DFT results

BiRuO₃ in #161 | DFT (PBEsol) | a-axis lattice constant: 5.734 Å | lattice parameter c: 12.41 Å | mass per unit volume: 10.09 g/cm3 | mean nearest-neighbor separation: 2.098 Å
GaAl3N4 in P-4m2, at 5 GPa | HSE06@PBE | computed E_g^dir: 4.654 eV; vs observed: Al0.75Ga0.25N (alloy, wurtzite, P63mc): band gap = 5.25 eV (film, 300 K, deep-UV photoluminescence)
Sb₂AlAs₃ in #156 | PET-OMAD-S (machine-learned potential) | atomic volume: 30.4 A^3/atom
CsKHfF₆ in #156, -2.4% equibiaxial strain in (0001) | HSE06@PBE | computed band gap: 9.61 eV
Cd₄S₂TeSe in #1 | SevenNet-0 (machine-learned potential) | speed of sound (shear waves, polycrystal): 1.516 km s⁻¹ | Θ_D (elastic): 164.8 K
LiFeNO4 in Pnma | MACE-MPA-0 (machine-learned potential) (remark: not the ground state) | bulk modulus K: 98 GPa
PrCr9Ge4 in I4/mcm | DFT (PBE) | ΔH_f: -0.06 eV/atom
Chevrel-phase NaMo₆Se₈ | PET-OMat-S (machine-learned potential) | atomic volume: 21.6 A^3/atom; vs observed: volume = 20.66 Å³/atom (300 K, diffraction)